AlO8Ta2Ti (#82) by SevenNet-l3i5 (machine-learned potential) → lowest zone-center optical phonon frequency (negative if imaginary) 78.70 cm-1
CoInSr (#62) by GGA-PBEsol → density of states N(E) averaged over approximately EF ± 0.4 eV 1.089 states/eV per atom, isotropic shear modulus μ (Hill approximation) 22.71 GPa, VRH Young's modulus 60.22 GPa, Poisson's ratio (Voigt–Reuss–Hill average) 0.326, longitudinal wave speed cL in a polycrystal 3.662 km s⁻¹, transverse sound velocity vt of the polycrystalline aggregate 1.861 km s⁻¹
Co2CrMoTi4 (#123) by r²SCAN → bulk modulus B0 141 GPa
ZnCd3SeTe3 (R3m) by SCAN+rVV10 (remark: doubtful: it includes the strain energy of another functional's geometry) → E_f -0.4 eV per atom
Ge3Si5Y4 (#5) by DFT-LDA → theoretical electronic band gap 0.0 eV
In2MnO6Sn (#146), (10-10) plane strained biaxially by +3%, remaining dimensions unchanged by r²SCAN → magnetization M 0.5 Bohr magnetons per atom
CSe (#62) by DFT-LDA → electron effective mass 1.63 m₀
bismuth sulfide (Bi2S3) (#159), (0001) in-plane biaxial strain of -0.8% by r²SCAN → volume 26 Å³/atom [lab value: unstrained Bi2S3 (Pnma): volume 25.11 Å³/atom (diffraction)]
C14H8ClNO2 (P212121) by HSE06+D3(BJ) (remark: doubtful: the cell isn't fully relaxed) → theoretical electronic band gap 2.8 eV
C10H8BrN3O2 (#11), (001) in-plane biaxial strain of +1% by r²SCAN+D3(BJ) → theoretical min. direct gap 2.591 eV
Ta4MoRuC2N4 (Cm), +0.5% biaxial strain in the (001) plane by r²SCAN → volume 12 Å³/atom
SrSb4O6Br2 (I4/mmm), -0.75% biaxial strain in the (001) plane by HSE06+D3 → volume 18 Å³/atom